Computed values

GW (G0W0 from PBE) predicts that hexagonal diamond Si (+0.5% uniaxial strain along [1-100]) has a calculated lowest direct band-gap energy E_dir of 1.575 eV. In the lab, unstrained Si (diamond, Fd-3m) shows a smallest direct gap of 3.4 eV (approximate).
DFT-HSE06 gives MnSe [R-3m] (-2% biaxial strain in the (0001) plane) a calculated energy gap of 2.24 eV. As measured, unstrained MnSe (NaCl type, Fm-3m) has a band gap of 2.5 eV.
DFT (LDA) predicts that Co2GeMn [Fm-3m] (at 8 GPa) has a near-Fermi-level density of states (DOS, window half-width ≈ 0.2 eV) of 0.397 states/eV per atom, a ⟨vF⟩ of 4.240 10⁵ m/s, a spin polarization near the Fermi level of 51.52 % and a highest spin moment of any atom of 2.832 Bohr magnetons. Experimentally, Co2GeMn (Fm-3m) at ambient pressure has an ordered moment of 3.25 μB (for Mn, XMCD).
DFT-r2SCAN predicts that HfTiSi2O8 [Pmmm] has a unit-cell edge length a of 2.887 Å, a unit-cell edge length b of 6.313 Å, a c-axis lattice parameter of 6.403 Å, a theoretical density of 5.841 g/cm3 and a mean nearest-neighbor separation of 1.850 Å.